Q: What does PET-OMAD-S (machine-learned potential) give for cesium iodide in P63/mmc, No. 194?
A: The cell volume per atom is 69.2 Å³/atom.
In the lab, CsI (Pm-3m) shows a volume of 47.62 Å³/atom (diffraction).

Task: estimate the r²SCAN result for BeCd3STe3 in Cm, No. 8 (remark: without LO-TO splitting).
Answer: maximum zone-center phonon frequency (no LO-TO splitting) 498 1/cm

Task: estimate the r²SCAN result for Ti2CuGe in P4/mmm (-0.5% biaxial strain in the (001) plane).
Answer: electronic DOS in a window of about ±0.2 eV centered on the Fermi energy 0.921 states/eV per atom, average Fermi velocity 2.735 10⁵ m/s, E_strain 0.230 meV/atom and average of the two in-plane principal stresses (tension taken as positive) -0.604 GPa

Q: What does r²SCAN give for Ba2Zn in Amm2, No. 38?
A: The electronic DOS in a window of about ±0.2 eV centered on the Fermi energy is 0.893 states/eV per atom, the average Fermi velocity is 3.320 10⁵ m/s, the direction-averaged Drude plasma frequency is 2.490 eV and the product of resistivity and electron mean free path, averaged over directions is 29.13 10⁻¹⁶ Ω m².

Q: What does PET-OMat-S (machine-learned potential) give for HfMn3Ti2V6 in Immm, No. 71 (-3.6% equibiaxial strain in (001), other strain components zero)?
A: The lowest Γ-point phonon frequency excluding acoustic modes (imaginary reported as negative) is 133.9 1/cm.

Task: estimate the PBEsol result for Co4Zn in I4/m (at 4 GPa).
Answer: cell volume per atom 10.6 Å³/atom

Task: estimate the LDA result for B2Pt3Y in P6/mmm, No. 191 (remark: doubtful: it includes the strain energy of another functional's geometry).
Answer: formation energy -0.62 eV/atom

Task: estimate the HSE06 result for Se3SiTl2 in P-1, No. 2.
Answer: cell volume per atom 31.4 Å³/atom